| formula | symmetry | case | method | remark | result | experiment |
|---|---|---|---|---|---|---|
| SnGeSe4 | P-3m1 | +2.4% uniaxial strain along [0001] | r2SCAN+D3(BJ) | - | a 3.706 Å; unit-cell edge length c 12.64 Å; mass density 5.604 g/cc; avg. NN distance r_NN 2.637 Å; shortest bond length from Sn to its first coordination sphere 2.682 Å; longest center-to-vertex distance in the Sn coordination polyhedron 2.682 Å | - |
| AlNiY2O6 | R-3 | ε_biax = +2% in the (0001) plane | DFT-PBEsol | - | net magnetization 0.10 μB/atom | - |
| Al2Zr5C3 | R-3m | ε_[11-20] = +3%, uniaxial | DFT-PBEsol | - | cell volume per atom 16.5 Å3/atom | - |
| ScCuSSe | Pmm2 | - | HSE03 | - | computed E_g (direct) 2.549 eV | - |
| MgO | - | (001) biaxial strain, ε_∥ = +2.4%, ε_⊥ = 0 | DFT-PBE | without LO-TO splitting | maximum zone-center phonon frequency (no LO-TO splitting) 380 cm-1 | unstrained MgO (rocksalt, Fm-3m): highest zone-centre phonon 396 cm⁻¹ (single crystal, 300 K, infrared spectroscopic ellipsometry) |
| IrSr2O4 | I4/mmm | - | DFT-PBE | - | cell volume per atom 14.3 Å3/atom | IrSr2O4 (I41/acd): volume 13.89 Å³/atom (diffraction) |
| SnMo3S8 | P-6m2 | - | PBE+D3(BJ) | - | cell volume per atom 18.3 Å3/atom | - |
| Al4P3As | Amm2 | - | PET-OMat-S (machine-learned potential) | without LO-TO splitting | maximum zone-center phonon frequency (no LO-TO splitting) 418 cm-1 | - |
| InAl2As3 | P3m1 | - | DFT-r2SCAN | - | computed energy gap 1.39 eV | - |
| NiMn3As | P4/mmm | - | DFT-PBE | not the ground state | density of states within about 0.2 eV of the Fermi energy 0.776 states/eV per atom; spin polarization around the Fermi energy -48.45 %; highest spin moment of any atom 3.825 μ_B | - |
| CdSn2ZnO4 | P4mm | - | SevenNet-0+D3(BJ) (machine-learned potential) | - | cell volume per atom 14.8 Å3/atom | - |
| C | - | sheet, +1% biaxial strain in its plane | DFT-HSE06 | doubtful | WF 4.36 eV | - |